DFT results

DFT-PBE run on GaBAs2 (P3m1), (11-20) surface, 5.6 Å film finished: WF = 4.8 eV
vdW-DF-C09 run on LaIn3 (Pm-3m), (111) surface, 13.9 Å film finished: WF = 3.4 eV
DFT-PBE run on PdNiSi₂(001) slab (P2₁/m, No. 11), thickness t = 11.9 Å finished: WF = 4.6 eV
DFT (LDA) run on CeHfN₂, film, in (110) orientation,, ≈7-Å-thick layer, film plane {100} in the underlying cubic frame, outermost Ce exchanged for Lu (remark: doubtful) finished: WF = 2.7 eV
DFT-PBEsol run on fluorite-type PtSn2 (Fm-3m), (111) surface, 3.7 Å film finished: WF = 4.1 eV
DFT-PBEsol run on WMo5 (P2/m), (100) surface, 5.4 Å film finished: WF = 4.1 eV
DFT-PBEsol run on TiMoC(11-20) slab (P3m1, No. 156), thickness t = 6.0 Å finished: WF = 3.6 eV
DFT (LDA) run on CuSnO₂ (P4mm, No. 99), two-dimensional structure, 3-layer stack (remark: doubtful: the k-mesh, or the interpolation on it, may be too coarse) finished: WF = 5.6 eV
DFT-PBEsol run on Tl₃InGa₂C₃(10-10) slab (P-62m, No. 189), thickness t = 10.7 Å finished: WF = 3.7 eV
DFT-PBEsol run on Ni2In-type Zr₂Al(11-20) slab, thickness t = 4.9 Å finished: WF = 3.9 eV
DFT-PBE run on FeNiB₂(010) slab (Amm2, No. 38), thickness t = 7.3 Å finished: WF = 4.7 eV
DFT-PBEsol run on Nb₂Mo₃(110) slab (I4/mmm, No. 139), thickness t = 4.5 Å finished: WF = 4.4 eV
DFT-PBE run on Zr4CN3 (C2/m), (010) surface, 6.5 Å film finished: WF = 2.7 eV
vdW-DF2 run on VTiCN(11-20) slab (R3m, No. 160), thickness t = 5.8 Å finished: WF = 3.9 eV
DFT-PBEsol run on rock-salt TiN (Fm-3m), (110) surface, 8.9 Å film finished: WF = 3.1 eV [experimental value: TiN (Fm-3m): work function = 4.7 eV]
DFT-PBE run on disilicon carbide (Si₂C) (Fd-3m, No. 227), (001) facet, thickness t = 8.1 Å finished: WF = 4.0 eV
PBE+D3(BJ) run on BiTeCl (P63mc), sheet, 4 layers (remark: doubtful) finished: WF = 6.8 eV [experimental value: BiTeCl (P63mc): work function = 6.2 eV ((001) face, 300 K, secondary photoelectron cutoff)]
DFT-PBE run on Co₃NiCu₂(100) slab (C2/m, No. 12), thickness t = 4.1 Å finished: WF = 4.9 eV
DFT-PBE run on RuAs₄(010) slab (P2₁/c, No. 14), thickness t = 7.6 Å finished: WF = 4.7 eV
optB86b-vdW run on SbVSe4 (P2/m), sheet, 2 layers (remark: doubtful) finished: WF = 5.5 eV
DFT-PBE run on ScInGaN3 (P21/m), (100) surface, 5.6 Å film finished: WF = 5.0 eV
DFT (LDA) run on zirconium ditelluride (ZrTe₂) (P-3m1, No. 164), two-dimensional structure, 1-layer finished: WF = 5.1 eV
DFT (LDA) run on TiSnSe₄ (P2/m, No. 10), two-dimensional structure, 1-layer finished: WF = 5.9 eV
PW91 run on InBi, (110) film, about 10 Å thick, with N for the outermost Bi (remark: doubtful) finished: WF = 3.7 eV